Simulation summary

We ran DFT (LDA) on ordered Si0.75Ge0.25O2 (C2) (remark: doubtful: it includes the strain energy of another functional's geometry) and found that its enthalpy of formation is -2.8 eV per atom.
When GaSSeTl (R3m) is calculated with DFT-PBEsol, the enthalpy of formation is -0.5 eV per atom.
When ordered In0.75Ga0.25 (Cmmm) is calculated with DFT-r2SCAN, the enthalpy of formation is 0.0 eV per atom.
We ran PET-OMat-S (machine-learned potential) on ordered Si0.0625Ge0.9375 (P3m1) and found that its enthalpy of formation is 0.0 eV per atom.
When Ge3Hf3N8 (Pm) is calculated with DFT (LDA) (remark: doubtful: it includes the strain energy of another functional's geometry), the enthalpy of formation is -0.9 eV per atom.
When AlGa5N3Sb3 (Pm) is calculated with DFT (LDA) (remark: doubtful: it includes the strain energy of another functional's geometry), the enthalpy of formation is -0.1 eV per atom.
We ran DFT-PBE on Cr2DyGe6Mn4 (Cmm2) and found that its enthalpy of formation is -0.3 eV per atom.
We ran PET-OMat-S (machine-learned potential) on PdPt2Ni2 (Imm2) and found that its enthalpy of formation is 0.0 eV per atom.
When TaWS4 (P-6m2) is calculated with MACE-MPA-0 (machine-learned potential) (remark: doubtful: it includes the strain energy of another functional's geometry), the enthalpy of formation is -0.9 eV per atom.
We ran PET-OMat-S (machine-learned potential) on Fe2Mn2Ni (Fmm2) and found that its enthalpy of formation is 0.0 eV per atom.
We ran DFT-PBE on AlGaInS6Sc (R3) and found that its enthalpy of formation is -1.0 eV per atom.
We ran MACE-MPA-0 (machine-learned potential) on Ge2PtSi2Zr (C2) and found that its enthalpy of formation is -0.2 eV per atom.
We ran DFT-PBE on CoNi2Zr4P8 (P-4m2) and found that its enthalpy of formation is -1.0 eV per atom.
We ran DFT-r2SCAN on rock-salt SZn (Fm-3m) and found that its enthalpy of formation is -0.7 eV per atom. As measured, SZn (F-43m) has a formation enthalpy of -206.1 kJ/mol, or -1.068 eV/atom.
We ran PBE+U on FeNbNi2O6 (R3) and found that its enthalpy of formation is -2.0 eV per atom.
We ran PW91 on TiTaSi4 (F222) and found that its enthalpy of formation is -0.5 eV per atom.
We ran DFT-PBE on IrNiRuSi6 (P3m1) and found that its enthalpy of formation is -0.4 eV per atom.
When F4PbZn (Cmc21) is calculated with DFT-r2SCAN, the enthalpy of formation is -2.6 eV per atom.
We ran DFT-PBE on RhCo (R-3m) (remark: doubtful: it includes the strain energy of another functional's geometry) and found that its enthalpy of formation is 0.1 eV per atom.
When N5Nb4V (P-6m2) is calculated with DFT-PBE (remark: doubtful: it includes the strain energy of another functional's geometry), the enthalpy of formation is -1.3 eV per atom.
When HfTi2NbN4 (Pmm2) is calculated with r2SCAN+rVV10 (remark: doubtful: it includes the strain energy of another functional's geometry), the enthalpy of formation is -1.9 eV per atom.
We ran DFT-PBEsol on ScInGaN3 (C2/m) (remark: doubtful: it includes the strain energy of another functional's geometry) and found that its enthalpy of formation is -0.7 eV per atom.
When ordered Zr0.25Ti0.75Si (Pmm2) is calculated with DFT-r2SCAN (remark: doubtful: it includes the strain energy of another functional's geometry), the enthalpy of formation is -0.5 eV per atom.
We ran DFT-PBEsol on Na2O2Pb (P212121) and found that its enthalpy of formation is -1.3 eV per atom.
We ran PW91 on Ge6SSe2Te3 (C2) (remark: doubtful: it includes the strain energy of another functional's geometry) and found that its enthalpy of formation is -0.1 eV per atom.
We ran PBE+D3(BJ) on SeTaTe3W (P3m1) and found that its enthalpy of formation is -0.3 eV per atom.
We ran DFT-PBE on SnSi3O8 (P3m1) and found that its enthalpy of formation is -2.3 eV per atom.
When BaHf3O6 (P4/mmm) is calculated with MACE-MPA-0 (machine-learned potential), the enthalpy of formation is -2.9 eV per atom.
We ran MACE-MPA-0 (machine-learned potential) on CsLuO6Ti2 (P4/mmm) and found that its enthalpy of formation is -3.0 eV per atom.
When O2Ti(B) (C2/m) is calculated with DFT-r2SCAN, the enthalpy of formation is -3.4 eV per atom. Experimentally, TiO2 (phase not stated) has a formation enthalpy of -912 kJ/mol, or -3.15 eV/atom (298 K).
We ran DFT-PBEsol on B2CoPd3 (Fmm2) (remark: doubtful: it includes the strain energy of another functional's geometry) and found that its enthalpy of formation is -0.1 eV per atom.
When Ga2GeO7Si (Cm) is calculated with SevenNet-0+D3(BJ) (machine-learned potential), the enthalpy of formation is -2.1 eV per atom.